First-principles data

trigonal potassium tetrasilicate [No. 147] was studied in r2SCAN meta-GGA, where its electronic contribution to the dielectric constant equals 2.19, its frequency of the lowest-lying optical mode equals -7 cm⁻¹ and its highest zone-centre vibrational frequency including the LO shift equals 1285 cm⁻¹.

trigonal barium difluoride [No. 164] was studied in r2SCAN+rVV10, where its density equals 5.01 g/cm^3, its energy relative to the most stable decomposition products equals 229 meV atom⁻¹ and its E_coh equals 5.33 eV/atom. Measurements on BaF2 (fluorite, Fm-3m) find a cohesive energy of 5.29 eV per atom. Measurements on BaF2 (phase not stated) find a density of 4.89 g/cm³ (cubic).

orthorhombic stannous sulfide [No. 62] was studied in r2SCAN meta-GGA, where its electronic part of the relative permittivity at the r²SCAN level equals 14.49. Experimentally, it has an electronic permittivity of 14 (single crystal, along c, 300 K, oscillator fit to polarised far-infrared reflectivity).

Within the Wannier-Mott model (on r2SCAN's masses and permittivity), tetragonal CuInO₃SSr₂ [No. 129] is found to have an exciton radius in the hydrogenic Wannier-Mott model of 12.1 Å and a Wannier–Mott exciton Rydberg energy Ry* of 0.120 eV.

tetragonal AlHoOSi [No. 129] was studied in r2SCAN meta-GGA, where its formation energy equals -1.77 eV/atom.

Within r2SCAN meta-GGA, trigonal Cu₂S₄Zr [No. 164] is found to have a cell volume per atom of 18.7 Å^3/atom.

Within HSE06 hybrid DFT, rhombohedral AgAsSe₂ [No. 166] is found to have an electronic contribution to the dielectric constant of 23.45, a lowest zone-center optical phonon frequency of -71 cm⁻¹ and a highest zone-centre vibrational frequency including the LO shift of 223 cm⁻¹.

Within r2SCAN, for the best-conducting or the mean polarisation, hexagonal CaInTl [No. 186] (remark: above a zero of ε1 at 0.42 eV that is too damped to count) is found to have a lowest plasmon excitation energy (polarization-averaged or polarized along the best-conducting direction) of 11.13 eV.

Sc2Mg [I4/mmm] was studied in GGA-PBEsol, where its cell volume per atom equals 23.3 Å^3/atom.

orthorhombic NaNdO₆Ti₂ [No. 26] was studied in r2SCAN meta-GGA, where its cell volume per atom equals 11.4 Å^3/atom.

Within r2SCAN meta-GGA, tetragonal AlSi₅TcW₂ [No. 107] is found to have a formation energy of -0.42 eV/atom.

Within r2SCAN+rVV10, Sr2GeSe4 [Ama2] is found to have a cell volume per atom of 28.7 Å^3/atom. In experiments on it, the volume is 28.70 Å³/atom (diffraction).

Within Boltzmann equation in PET-MAD, on a structure that the potential relaxed and DFT didn't, rhombohedral Bi₂HfMgO₆ [No. 146] (temperature: 300) is found to have an isotropic average of the lattice thermal conductivity κl at 300 K from MLP-based BTE calculations of 2.41 W/m·K, a largest eigenvalue of the κl tensor at 300 K (MLIP + BTE) of 2.57 W/m·K, a smallest eigenvalue of κ_lat (ML potential, phonon BTE, T = 300 K) of 2.10 W/m·K, a highest-to-lowest directional ratio of lattice thermal conductivity κl at 300 K obtained by solving the BTE with a machine learning potential (MLP) of 1.22, a mean lattice contribution to the thermal conductivity at 300 K with all elements monoisotopic (Boltzmann equation, machine-learnt potential) of 2.41 W/m·K and a mode-averaged relative phonon linewidth ⟨Γ/ω⟩ (MLFF + BTE, 300 K) of 5.3 %.

cubic Mg₄P₆Rh₆Sc [No. 229] was studied in r2SCAN meta-GGA, where its net magnetization equals 0.00 μB per atom.

Within r2SCAN meta-GGA, rhombohedral Cu₃S₈ [No. 148] is found to have a cell volume per atom of 17.4 Å^3/atom.

triclinic BLiO₅U [No. 2] was studied in r2SCAN meta-GGA, where its electronic contribution to the dielectric constant equals 3.51.

orthorhombic calcium tellurite [No. 62] was studied in DD-r2SCANH with spin-orbit coupling, where its Eg^dir − Eg (DD-r2SCANH) equals 0.05 eV.

Within r2SCAN+rVV10, tetragonal calcium nickel nitride [No. 131] is found to have a cell volume per atom of 14.4 Å^3/atom. As measured, it has a volume of 14.98 Å³/atom (diffraction).

hexagonal CHgZr₂ [No. 194] was studied in GGA-PBEsol, where its net magnetization equals 0.00 μB per atom.

ThCoB4 [Cmmm] was studied in r2SCAN meta-GGA, where its largest atomic magnetic moment equals 1.40 Bohr magnetons, its magnetisation μ0M equals 0.00 T, its magnitude of the spin polarization at the Fermi level equals 0.0 % and its energy of the lowest non-ferromagnetic order relative to the ferromagnetic state equals -45 meV per magnetic atom.

Within r2SCAN meta-GGA, zinc-blende cobaltous oxide is found to have a largest atomic magnetic moment of 2.28 Bohr magnetons, a magnetisation μ0M of 0.00 T and an energy of the lowest non-ferromagnetic order relative to the ferromagnetic state of -140 meV per magnetic atom. Experiment gives CoO (Fm-3m) an ordered moment of 3.8 μB (for Co, bulk).

tetragonal thallium monofluoride [No. 129] was studied in the Bethe-Salpeter equation (on r2SCAN's bands), where its lowest singlet exciton binding energy from the Bethe–Salpeter equation equals 0.273 eV, its first bright exciton energy above S1 equals 0.000 meV and its total oscillator strength of the lowest bright exciton equals 6.07 per nm³.

hexagonal rhodium monoarsenide [No. 194] was studied in r2SCAN meta-GGA, where its fraction of incident solar radiation absorbed by a flat surface equals 36 %, its Q_LSP (−ε′/ε″) at 800 nm equals 0.52, its spectral reflectance at 800 nm equals 67 % and its visible light transmission (VLT) at 10 nm film thickness equals 35 %.

trigonal Bi₂CsSc₃Te₂ [No. 156] was studied in GGA-PBEsol, where its formation energy equals -0.98 eV/atom.

Within r2SCAN meta-GGA, CuHg2Cl2 [P-4m2] is found to have a width of the energy window where the principal components of Re ε differ in sign of 0.00 eV, a CIELAB chroma C*ab of 7, a L* colour parameter of 72, a colour coordinate a* of 0.00, a colour coordinate b* of 7 and a lowest of the three principal plasma energies of 0.96 eV.

monoclinic Ge₈Rh₃Ru₃ [No. 5] was studied in DFT-LDA, where its net magnetization equals 0.00 μB per atom.

monoclinic Br₃Cl₂I [No. 15] (spin-unpolarized) was studied in rev-vdW-DF2, where its formation energy equals -0.01 eV/atom.

Within r2SCAN, from the optical spectrum, orthorhombic ScSi₃Zr [No. 59] is found to have a ħω_p (Drude) of 3.22 eV.

tetragonal yttrium dicarbide [No. 139] was studied in r2SCAN meta-GGA, where its cell volume per atom equals 13.9 Å^3/atom. Experiment gives it a volume of 13.95 Å³/atom (diffraction).

Within r2SCAN meta-GGA, Heusler LuPbPd₂ is found to have an electrical resistivity at 300 K of 45.6 μΩ-cm.

triclinic O₈Sb₂TiW [No. 1] was studied in HSE06 hybrid DFT, where its theoretical smallest valence-to-conduction band separation at the same k-point equals 3.22 eV and its theoretical energy gap including spin-orbit interaction equals 3.21 eV.

Within rev-vdW-DF2, trigonal Cl₂NSc₂ [No. 164] is found to have a net magnetization of 0.00 μB per atom.